DFT results

Within PBEsol+DMFT, Co5P2Y2 in P4/mmm, #123 (+1.5% biaxial strain in the (001) plane) is found to have a calculated Eg of 0.00 eV. Within DFT (r2SCAN), Br6K2Ti in I4/m, #87 is found to have a calculated Eg of 1.87 eV. Within DFT-PBEsol, AlCo2Fe2 in R-3m, #166 (remark: without LO-TO splitting) is found to have a highest phonon wavenumber at q = 0 (without LO–TO splitting) of 366 cm-1. Within hybrid DFT (HSE06), FeO4Rb2 in Cmcm, #63 (spins ferromagnetic) is found to have a largest local magnetic moment (spin contribution) of 1.559 μB. Sr2TeBr2 in R-3m was studied in vdW-DF-cx (remark: without LO-TO splitting), where its highest phonon wavenumber at q = 0 (without LO–TO splitting) equals 165 cm-1. Ge4Li2O9 in Pca21, #29 was studied in DFT-PBEsol, where its formation energy from the elements equals -1.83 eV atom⁻¹. Within hybrid DFT (HSE06), GeMg6O8 in Fm-3m, #225 (+1.6% biaxial strain in the (001) plane) is found to have a V/N of 10.0 Å³/atom. As4B3Ga2N in R3m, #160 (on the lattice of Ga2B3NP4) was studied in r²SCAN-L, where its electronic DOS in a window of about ±0.2 eV centered on the Fermi energy equals 0.099 states/eV per atom. Within optB88-vdW, Au5Cr3 in Cmmm, #65 (remark: not the ground state) is found to have a net magnetic moment μ of 1.58 μB per atom. Within rSCAN, Cu2GaMn in F-43m, #216 (remark: doubtful: it includes the strain energy of another functional's geometry) is found to have a formation energy from the elements of -0.12 eV atom⁻¹. CaCo2MgSi2 in P-3m1, #164 was studied in PET-OMat-S (machine-learned potential), where its V/N equals 16.3 Å³/atom. CuSnU in P63/mmc, #194 (+3% biaxial strain in the (0001) plane, other dimensions held) was studied in hybrid DFT (HSE06), where its calculated Eg equals 0.00 eV. Experimentally, unstrained CuSnU (CaIn2 type, P63/mmc) has a band gap of 0 eV (a metal, no gap). Within r²SCAN+D3(BJ), C10H5FN2 in P-1, #2 (at 1.5 GPa) (remark: doubtful: two programs disagree under rVV10) is found to have a length of lattice vector b of 6.755 angstrom and a cell parameter along the c axis of 8.731 angstrom. As measured, C10H5FN2 (P-1) has a = 6.954, b = 7.366, c = 9.149 Å (single crystal, 293 K, single-crystal X-ray diffraction, on the paper's own axes). C5H3At2N in Fmm2, #42 was studied in HSE06+D3(BJ), where its softest optical mode frequency at q = 0 (negative if unstable) equals 27.95 cm-1. Ga2Se6Zn3 in R3, #146 (+2% biaxial strain in the (10-10) plane) was studied in DFT-PBEsol, where its electron effective mass equals 0.12 m_0. AlNi12Si3 in P4/mmm, #123 (+1.5% uniaxial strain along [001]) was studied in hybrid DFT (HSE06), where its V/N equals 10.5 Å³/atom. Within PBEsol+U, AlCr2O6Sc in R3, #146 is found to have an electron effective mass of 2.04 m_0. ε-Bi2O3 in Pccn, #56 (-3.6% biaxial strain in the (001) plane, other dimensions held) was studied in SCAN, where its calculated Eg equals 2.13 eV. In the lab, unstrained Bi2O3 (phase not stated) shows a band gap of 2.8 eV (300 K, direct). IrNb5 in Cmmm, #65 was studied in DFT (LDA) (remark: doubtful: it includes the strain energy of another functional's geometry), where its formation energy from the elements equals -0.25 eV atom⁻¹. W in Pm-3n, #223 was studied in vdW-DF3-opt1, where its B0 equals 315 GPa. Measurements on W (Im-3m) find a bulk modulus of 312 GPa. BaLaO5Ti2 in P4/mmm, #123 was studied in SevenNet-l3i5 (machine-learned potential) (remark: without LO-TO splitting), where its highest phonon wavenumber at q = 0 (without LO–TO splitting) equals 454 cm-1. InZr2 in Cmcm, #63 (on the lattice of Ti2In) was studied in DFT (r2SCAN), where its electronic DOS in a window of about ±0.2 eV centered on the Fermi energy equals 0.706 states/eV per atom. Ge5SiSn6 in P3m1, #156 (-1.6% biaxial strain in the (0001) plane) was studied in hybrid DFT (HSE06), where its calculated Eg equals 0.00 eV. Cu2InZr5 in I4/mmm, #139 was studied in WC (remark: doubtful: it includes the strain energy of another functional's geometry), where its formation energy from the elements equals -0.20 eV atom⁻¹. Within DFT-PBEsol, ordered AlP0.5As0.5 in Pmn21, #31 is found to have a softest optical mode frequency at q = 0 (negative if unstable) of 63.52 cm-1, an orientationally averaged electronic relative permittivity εr,∞ of 8.992 and a polarization-averaged long-wavelength refractive index of 2.999. Ru2CoNi2Al3 in R3m (+2% uniaxial strain along [1-100]) was studied in PET-OMat-S (machine-learned potential), where its strain energy Es equals 2.751 meV per atom and its uniaxial stress σ (positive in tension) equals 3.365 GPa. HfMoSi4Zr4 in P4/m, #83 was studied in TPSS (remark: doubtful: it includes the strain energy of another functional's geometry), where its formation energy from the elements equals -0.89 eV atom⁻¹. Within DFT-PBEsol, CdSnTe4Zn2 in I-4, #82 (+0.75% biaxial strain in the (001) plane) is found to have a V/N of 33.3 Å³/atom. BrCs2I3Sn in I4mm, #107 was studied in DFT (r2SCAN), where its V/N equals 51.9 Å³/atom. Cl6RbTa in C2/m, #12 was studied in rSCAN (remark: doubtful: it includes the strain energy of another functional's geometry), where its formation energy from the elements equals -1.81 eV atom⁻¹. In experiments on Cl6RbTa (phase not stated), the formation enthalpy is -1363.9 kJ/mol (single crystal, 298 K). Within TM, Pd2Si in P-62m (-1.5% uniaxial strain along [11-20]) is found to have an electronic DOS in a window of about ±0.2 eV centered on the Fermi energy of 0.217 states/eV per atom. Ta4Al23 in P63/mmc was studied in hybrid DFT (HSE06) (remark: doubtful: it includes the strain energy of another functional's geometry), where its formation energy from the elements equals -0.18 eV atom⁻¹.